DFT results

Within ΔSCF with r2SCAN (spin-purified singlet), (+3, −1)%-strained hexagonal BN with atoms B(0,0), B(1,0), B(1,1), N(0,-1), N(0,0) and N(1,1) replaced by C, N(2,1) by O and B(1,-1) by Be is found to have a zero-phonon energy E_ZPL of 2.172 eV.
Within r2SCAN, Hf2PbSr2O7 (I4/mmm, tetragonal) is found to have a density of 7.97 g/cc, an energy above the convex hull of competing phases of 109 meV/atom and a cohesive energy of 6.40 eV atom⁻¹.
Co2ThSi2 (I4/mmm, tetragonal) was studied in r2SCAN, where its E_f equals -0.74 eV atom⁻¹.
Within r2SCAN+rVV10, against HSE06's band edges, a hydrogen interstitial (H_i) in PdLi2F4 (P2_1/c, monoclinic) is found to have a depth of the hydrogen interstitial donor level below the conduction band edge of 1.45 eV, an EA − EV of 1.15 eV and a min(ET − EV, EC − ET) for the deepest defect level of 1.15 eV.
HgAs2O6 (P-31m, trigonal) was studied in r2SCAN+rVV10, where its volume per atom equals 11.4 Å^3/atom. Experiment gives it a volume of 11.28 Å³/atom (293 K, diffraction).
the Ir(111)-supported Pt layer under an external strain of +2% was studied in PBE, where its d-band centre position Ed equals -2.58 eV, its energy change of the most favourable swap with the second atomic layer equals 0.51 eV, its deviation of OH above the scaling line equals 0.11 eV, its η_ORR equals 0.711 V and its η(HER) equals 0.18 V.
Er8Li2H8S9 (R3m, rhombohedral) was studied in r2SCAN, where its volume per atom equals 14.5 Å^3/atom.
a CdPd2La2(201) slab (P4/mbm, tetragonal) was studied in r2SCAN+rVV10, where its workfunction equals 3.10 eV.